{"compound": "SnPtS₄", "space_group": "C2/m", "method": "GGA-PBEsol", "hole effective mass (harmonic mean over directions) [mₑ]": 0.466}
{"compound": "HfZr₂CN₂(010) slab", "space_group": "Imm2", "system": "d_slab = 6.9 Å", "method": "GGA-PBE", "mean density of states in a window of roughly ±0.2 eV centred on EF [states/eV per atom]": 0.248}
{"compound": "GeSi₄", "space_group": "Cm", "system": "phosphorus on the silicon site (site 1 of 8), substituted fraction x = 1/24", "method": "GGA-PBE", "a [Å]": 6.766, "b lattice parameter [Å]": 3.901, "c [Å]": 15.98, "average distance from the impurity site to the 4 nearest atoms [Å]": 2.386, "relative variation of the volume per atom [%]": -0.548}
{"compound": "Te₅Se₃", "space_group": "I4/mmm", "method": "PET-OMat-S (machine-learned potential)", "ΔHf [eV atom⁻¹]": 0.08}
{"compound": "KHg2", "space_group": "Imma", "system": "(110) surface, 4.5 Å film", "method": "GGA-PBE", "surface energy per unit area [J/m^2]": 0.22}
{"compound": "β-HfNI", "system": "2D sheet, 1-layer slab", "method": "PBE+D3(BJ)", "hole effective mass (harmonic mean over directions) [mₑ]": 0.435}
{"compound": "GaAlP2", "space_group": "R3m", "system": "(11-20) surface, 3.9 Å film", "method": "HSE06@PBE", "valence band maximum below the vacuum level [eV]": 6.31}
{"compound": "PtSeTe(112̄0) slab", "space_group": "P3m1", "system": "d_slab = 5.9 Å", "method": "GGA-PBEsol", "work function φ [eV]": 5.26}
{"compound": "Ca₆PBiCl₆", "space_group": "P4/mmm", "system": "neutral chlorine vacancy (site 2 of 3), 28-atom supercell", "method": "GGA-PBE", "total spin moment per cell [μB]": 1.006, "highest spin moment of any atom [μB]": 0.039}
{"compound": "WSSe", "system": "neutral sulfur-on-selenium antisite in a sheet, 36-atom supercell", "method": "HSE", "calculated largest energy gap near the Fermi level [eV]": 2.246, "calculated energy separation between the highest filled and lowest empty states [eV]": 2.246}
{"compound": "HfO2", "space_group": "Pca21", "system": "(010) surface, 15.0 Å film", "lab value": "HfO2 (phase not stated): electron affinity = 2.7 eV", "method": "HSE06@PBE", "electron affinity χ [eV]": 2.84}
{"compound": "LuOs2Si2", "space_group": "I4/mmm", "system": "(100) surface, 6.2 Å film", "method": "PET-MAD-S 1.6 (machine-learned potential)", "surface energy per unit area [J/m^2]": 2.63}
{"compound": "Ba2Ca5", "space_group": "C2/m", "system": "(100) surface, 6.6 Å film", "method": "PET-OMat-S (machine-learned potential)", "surface energy per unit area [J/m^2]": 0.36}
{"compound": "CuZnO₂", "space_group": "P3m1", "system": "neutral copper vacancy, pure-element reservoirs, 36-atom supercell", "method": "MACE-MPA-0 (machine-learned potential)", "E_f [eV]": 1.55}
{"compound": "Sn₃V₂O₈", "space_group": "C2", "system": "2D sheet, 1-layer slab", "method": "rev-vdW-DF2", "cleaving energy [J/m^2]": 0.32}
{"compound": "delta′-Ti₂N(110) slab", "system": "d_slab = 7.3 Å", "method": "GGA-PBE", "surface energy per unit area [J/m^2]": 2.70}
{"compound": "orthorhombic tridymite (SiO2)", "space_group": "C2221", "system": "(110) surface, 8.7 Å film", "lab value": "SiO2 (amorphous): ionisation energy = 9.4 eV", "method": "GGA-PBEsol", "valence band maximum below the vacuum level [eV]": 8.27}
{"compound": "cubic GaAs", "system": "neutral gallium vacancy, 32-atom cell, Ga-rich growth conditions", "method": "SevenNet-0 (machine-learned potential)", "E_f [eV]": 1.94}
{"compound": "B2 CoFe(110) slab", "space_group": "Pm3̄m", "system": "d_slab = 7.9 Å", "method": "r²SCAN", "remark": "doubtful: it includes the strain energy of another functional's geometry", "surface energy per unit area [J/m^2]": 2.68}
{"compound": "LaPd5", "space_group": "P6/mmm", "system": "neutral La-on-Pd antisite (6-fold site), 36-atom cell", "method": "GGA-PBEsol", "mean density of states in a window of roughly ±0.4 eV centred on EF [states/eV per atom]": 0.627}
{"compound": "Bi₂Sb₄Te₉", "space_group": "C2/m", "system": "2D sheet, 2L", "method": "PBE+D3(BJ)", "electron effective mass [mₑ]": 0.09}
{"compound": "Cs₂PdPt₂Se₄", "space_group": "Fmmm", "method": "rev-vdW-DF2", "ΔHf [eV atom⁻¹]": -0.68}
{"compound": "GaAl4As3Sb2", "space_group": "R3m", "method": "PET-OMat-S (machine-learned potential)", "modulus of rigidity (Hill average) [GPa]": 33.51, "Young's modulus (Voigt–Reuss–Hill average) [GPa]": 84.10}
{"compound": "ZnSnO₃", "space_group": "C2/m", "lab value": "ZnSnO3 (R-3): band gap = 3.7 eV (powder, optical absorption)", "method": "HSE06@PBE", "calculated band gap [eV]": 2.35}